DFT results

monoclinic Ti<sub>2</sub>NbSe<sub>4</sub> [C2/m] by r2SCAN meta-GGA → V/N 20.3 A^3/atom
cubic MgZrCu<sub>4</sub> [F-43m] by r2SCAN meta-GGA → V/N 14.3 A^3/atom
tetragonal CaRhGa<sub>6</sub> [P4/mmm] by r2SCAN meta-GGA → V/N 18.5 A^3/atom
orthorhombic La<sub>2</sub>Pd<sub>9</sub>Al<sub>16</sub> [Immm] by r2SCAN meta-GGA → V/N 16.9 A^3/atom
rhombohedral Y<sub>2</sub>RhAl<sub>3</sub> [R-3m] by r2SCAN meta-GGA → V/N 19.1 A^3/atom
Ba12InSi5 [Immm] by r2SCAN meta-GGA → V/N 41.5 A^3/atom
CdIn4Sb4Se [R3m] by r2SCAN+rVV10 → V/N 33.5 A^3/atom
orthorhombic Sc<sub>3</sub>Ir<sub>4</sub>Si<sub>4</sub> [Immm] by r2SCAN meta-GGA → V/N 15.7 A^3/atom
Pb2ScSbO6 [C2/c] by r2SCAN meta-GGA → V/N 13.4 A^3/atom
tetragonal CrMn<sub>2</sub>AsN [I-42m] by r2SCAN meta-GGA → V/N 13.3 A^3/atom
orthorhombic Gd<sub>3</sub>OsO<sub>7</sub> [Amm2] by r2SCAN meta-GGA → V/N 13.3 A^3/atom; vs experiment: Gd3OsO7 (Cmcm): volume = 13.33 Å³/atom (diffraction)
CaB2TeO6 [R-3] by r2SCAN meta-GGA → V/N 11.8 A^3/atom
triclinic C<sub>12</sub>H<sub>11</sub>N<sub>3</sub>OS [P-1] by r2SCAN+rVV10 → V/N 9.9 A^3/atom
hexagonal MoCrGaC [P-6m2] by r2SCAN meta-GGA → V/N 12.5 A^3/atom
Al<sub>2</sub>Pd<sub>5</sub>U [I4/mmm, No. 139] by r2SCAN meta-GGA → V/N 16.1 A^3/atom
tetragonal Sc<sub>2</sub>MnNi<sub>9</sub> [P4/mmm] by r2SCAN meta-GGA → V/N 12.0 A^3/atom
triclinic GeSbF<sub>5</sub> [P1] by r2SCAN+rVV10 → V/N 15.8 A^3/atom
orthorhombic ScMn<sub>6</sub>Al<sub>6</sub> [Imm2] by r2SCAN meta-GGA → V/N 15.1 A^3/atom
rhombohedral CaNiRh<sub>2</sub>Ga<sub>4</sub> [R-3m] by r2SCAN meta-GGA → V/N 16.5 A^3/atom
PdAuZn2 [P4/mmm] by r2SCAN meta-GGA → V/N 14.8 A^3/atom
cubic VCoNiAl [F-43m] by r2SCAN meta-GGA → V/N 12.0 A^3/atom
hexagonal Rb<sub>6</sub>KO<sub>4</sub> [P6<sub>3</sub>mc] by r2SCAN+rVV10 → V/N 23.5 A^3/atom
Y7Pt2S2 [Imm2] by r2SCAN meta-GGA → V/N 24.6 A^3/atom
tetragonal ordered ScPt<sub>2</sub>Ga<sub>0.5</sub>Al<sub>0.5</sub> [P4/mmm] by r2SCAN meta-GGA → V/N 16.1 A^3/atom
K2Na2NpO4 [C2/m] by r2SCAN meta-GGA → V/N 17.7 A^3/atom
orthorhombic Sr<sub>3</sub>CdO<sub>4</sub> [Cmmm] by r2SCAN meta-GGA → V/N 16.0 A^3/atom
C6H14N8NiO2 [P21/c] by r2SCAN+rVV10 → V/N 8.5 A^3/atom; vs experiment: volume = 8.97 Å³/atom (100 K, diffraction)
orthorhombic Cu<sub>3</sub>PTe<sub>4</sub> [Pmn2<sub>1</sub>] by r2SCAN+rVV10 → V/N 25.1 A^3/atom
La4CoSn2 [P21/m] by r2SCAN meta-GGA → V/N 31.2 A^3/atom
monoclinic Nb<sub>4</sub>FeRu<sub>5</sub> [C2/m] by r2SCAN meta-GGA → V/N 15.2 A^3/atom
orthorhombic Ce<sub>4</sub>AmO<sub>9</sub> [Imm2] by r2SCAN+U → V/N 14.7 A^3/atom
orthorhombic ordered Ba<sub>0.5</sub>Sr<sub>0.5</sub>Al<sub>2</sub> [Imm2] by r2SCAN meta-GGA → V/N 26.3 A^3/atom